Computed values

## chalcostibite CuSbS2 [Pnma]
r2SCAN+D3 results
remark: without LO-TO splitting
highest Γ-point phonon frequency: 350 cm^-1
lab value: CuSbS2 (orthorhombic chalcostibite, Pnma): highest zone-centre phonon = 332 cm⁻¹ (film, Raman spectroscopy)

## zircon LuVO4
DFT (PBEsol) results
remark: without LO-TO splitting
highest Γ-point phonon frequency: 906 cm^-1
lab value: highest zone-centre phonon = 901 cm⁻¹ (Raman)

## ZrSnS3 [Pnma]
MS2 results
remark: without LO-TO splitting
highest Γ-point phonon frequency: 338 cm^-1
lab value: highest zone-centre phonon = 331.5 cm⁻¹ (single crystal, 5 K, Raman)

## rock salt KI
PBE+D3 results
remark: without LO-TO splitting
highest Γ-point phonon frequency: 105 cm^-1
lab value: KI (Fm-3m): highest zone-centre phonon = 101 cm⁻¹ (film, far-infrared transmission)

## rhombohedral Bi2Te3 [R-3m]
RPBE results
remark: it relaxed far from the starting structure; without LO-TO splitting
highest Γ-point phonon frequency: 137 cm^-1
lab value: highest zone-centre phonon = 134 cm⁻¹ (single crystal, 298 K, A1g Raman mode, bulk, Raman spectroscopy)

## alpha′-Ga2S3 [Cc]
PBE+D3 results
remark: without LO-TO splitting
highest Γ-point phonon frequency: 391 cm^-1
lab value: highest zone-centre phonon = 411 cm⁻¹ (powder, infrared spectroscopy)

## KF [Fm-3m]
revPBE+D3 results
remark: without LO-TO splitting
highest Γ-point phonon frequency: 174 cm^-1
lab value: highest zone-centre phonon = 185.8 cm⁻¹

## ε-FeSi
revPBE results
remark: without LO-TO splitting
highest Γ-point phonon frequency: 458 cm^-1
lab value: highest zone-centre phonon = 436 cm⁻¹ (cubic B20, Raman scattering)

## GaN
revPBE+D3 results
remark: without LO-TO splitting
highest Γ-point phonon frequency: 680 cm^-1
lab value: highest zone-centre phonon = 692 cm⁻¹ (300 K, inelastic x-ray scattering)

## AlSb
HSE06+D3 results
remark: without LO-TO splitting
highest Γ-point phonon frequency: 333 cm^-1
lab value: highest zone-centre phonon = 319 cm⁻¹ (infrared reststrahlen reflectivity)

## tetragonal SrMoO4
revPBE results
remark: without LO-TO splitting
highest Γ-point phonon frequency: 864 cm^-1
lab value: highest zone-centre phonon = 887 cm⁻¹ (powder, Raman)

## rock salt SrS
rev-vdW-DF2 results
remark: without LO-TO splitting
highest Γ-point phonon frequency: 186 cm^-1
lab value: zone-centre TO phonon = 194 cm⁻¹ (NaCl type)

## Sn4As3 [R-3m]
optB86b-vdW results
remark: without LO-TO splitting
highest Γ-point phonon frequency: 164 cm^-1
lab value: Sn4As3 (R3m): highest zone-centre phonon = 178 cm⁻¹ (single crystal, polarized Raman)

## hexagonal CdS
optB86b-vdW results
remark: without LO-TO splitting
highest Γ-point phonon frequency: 290 cm^-1
lab value: CdS (F-43m): highest zone-centre phonon = 246 cm⁻¹ (film, 4.1 nm, 100 K, in situ resonant Raman)

## EuF2 [Fm-3m]
rev-vdW-DF2 results
remark: without LO-TO splitting
highest Γ-point phonon frequency: 278 cm^-1

## rock salt SrO
RPBE results
remark: without LO-TO splitting
highest Γ-point phonon frequency: 172 cm^-1
lab value: highest zone-centre phonon = 224.2 cm⁻¹ (TO mode)